In experiments on FeO (Fm-3m), the ordered moment is 4.03 μB (for Fe, for the composition Fe₀.₉₉O, at 8 K, by neutron diffraction, on a powder). FeO [Fm-3m] (+2.25% shear strain between [110] and [001]) was studied in DFT (PBE), where its density of states within about 0.2 eV of the Fermi energy equals 0.662 states/eV per atom, its average band velocity magnitude at E_F equals 3.057 10⁵ m/s, its near-E_F spin polarization equals -99.52 %, its largest atomic spin magnetic moment equals 3.462 μ_B, its E_strained − E_unstrained equals 0.484 meV atom⁻¹ and its τ_shear equals 0.724 GPa.

rhombohedral Al2PAs [R-3m, no. 166] was studied in DFT (PBEsol), where its density of states within about 0.2 eV of the Fermi energy equals 0.318 states/eV per atom, its average band velocity magnitude at E_F equals 7.213 10⁵ m/s, its orientationally averaged unscreened plasma frequency equals 5.468 eV, its ab-plane unscreened plasma frequency equals 5.574 eV, its free-carrier plasma energy in the c direction equals 5.247 eV and its mean ρ_0 × λ over crystal directions equals 14.07 10⁻¹⁶ Ω m².

Within MACE-MPA-0 (machine-learned potential), Pt2Fe3 [Immm] is found to have an enthalpy of formation of -0.16 eV atom⁻¹.

Within DFT (PBE), Ag3Ge [Pm-3m] is found to have a calculated bandgap energy of 0.00 eV.

Within MACE-MPA-0 (machine-learned potential), Mn2Pd3Ni3 [P-4m2] is found to have a bulk elastic modulus of 157 GPa.

Within PET-OMat-S (machine-learned potential), monoclinic ZrTi3Si3Ge [Pm, no. 6] (+1.2% biaxial strain in the (001) plane) is found to have an E_strained − E_unstrained of 3.555 meV atom⁻¹ and a half-trace of the in-plane stress tensor (compression negative) of 2.908 GPa.

Within MACE-MPA-0 (machine-learned potential), monoclinic Li4CuCoO4 [P2/m, no. 10] (+1% biaxial strain in the (001) plane) is found to have an E_strained − E_unstrained of 1.255 meV atom⁻¹ and a half-trace of the in-plane stress tensor (compression negative) of 2.075 GPa.

orthorhombic K2AgSb [Cmcm, no. 63] was studied in mBJ, where its orientationally averaged effective hole mass (harmonic average) equals 2.113 m0.

Within GW (G₀W₀@PBEsol), rhombohedral MgHgS2 [R3m, no. 160] is found to have a calculated direct gap E_g,dir of 1.559 eV.

Within MACE-MPA-0 (machine-learned potential), tetragonal Ba2ZrTiO6 [P4/mmm, no. 123] (+2% uniaxial strain along [110], other dimensions held) is found to have an E_strained − E_unstrained of 4.781 meV atom⁻¹ and a uniaxial tensile stress (negative in compression) of 5.267 GPa.

Within DFT (PBEsol), monoclinic MnCuB8 [C2/m, no. 12] (at 6 GPa) is found to have a density of states within about 0.2 eV of the Fermi energy of 0.292 states/eV per atom, a near-E_F spin polarization of 3.20 % and a largest atomic spin magnetic moment of 0.511 μ_B.

In experiments on Se (P3121), the C33 is 74.1 GPa, the C44 is 14.8 GPa (trigonal, single crystal, 298 K) and the Poisson's ratio is 0.27 (trigonal, isotropic value calculated from elastic data). Within DFT (PBE), trigonal selenium [P3121, no. 152] is found to have an elastic constant C33 of 73.03 GPa, an elastic constant C44 of 13.77 GPa and a VRH Poisson's ratio of 0.224.

trigonal PtSiCSn [P3m1, no. 156] was studied in DFT (r2SCAN), where its density of states within about 0.4 eV of the Fermi energy equals 0.319 states/eV per atom.

MnFePt [Fmm2] was studied in DFT (PBE), where its lattice parameter along the a axis equals 3.792 Å, its unit-cell edge length b equals 3.830 Å, its length of lattice vector c equals 10.78 Å, its calculated density equals 12.98 g/cc, its average nearest-neighbour interatomic distance equals 2.559 Å and its shortest Fe–neighbor distance in the first coordination shell equals 2.507 Å.

Within DFT (LDA), tetragonal CdAlS2F [P4/mmm, no. 123] is found to have an enthalpy of formation of -1.45 eV atom⁻¹.

Within rigid-ion Morse (force field), orthorhombic Sr2TiSnO6 [Pmm2, no. 25] (remark: doubtful) is found to have a cell volume per atom of 12.8 A^3/atom.

Within GFN1-xTB (tight binding), AlB5As6 [P-62m] (remark: doubtful: it relaxed to a cell whose proportions differ from the given one's by over 8%) is found to have a cell volume per atom of 17.8 A^3/atom.

Within MACE-MPA-0 (machine-learned potential), orthorhombic Nb3Co3Cu2Al4 [C222, no. 21] is found to have a wavenumber of the lowest-lying optical phonon at the Brillouin zone centre (negative if imaginary) of -67.76 cm^-1.

tetragonal NaAgSe [P4/nmm, no. 129] was studied in DFT (r2SCAN), where its cell volume per atom equals 23.5 A^3/atom.

orthorhombic In2AlAsSb2 [Imm2, no. 44] was studied in DFT (PBE), where its cell volume per atom equals 31.9 A^3/atom.

As measured, unstrained Si3N4 (P63/m) has an electronic permittivity of 4. Within DFT (r2SCAN), β-silicon nitride [P63/m, no. 176] (+2.4% biaxial strain in the (0001) plane, other dimensions held) is found to have a ⟨ε_∞⟩ of 4.088.

Within PET-OMat-S (machine-learned potential), trigonal Mo2SSe3 [P3m1, no. 156] (remark: doubtful: it includes the strain energy of another functional's geometry) is found to have an enthalpy of formation of -0.70 eV atom⁻¹.

TaNbMoP3 [Amm2] was studied in PET-OMat-S (machine-learned potential), where its wavenumber of the lowest-lying optical phonon at the Brillouin zone centre (negative if imaginary) equals 99.91 cm^-1.

Within WC, SnAl2GeO6 [R3] (-1.2% biaxial strain in the (0001) plane) (remark: doubtful: it includes the strain energy of another functional's geometry) is found to have an E_strained − E_unstrained of 5.348 meV atom⁻¹.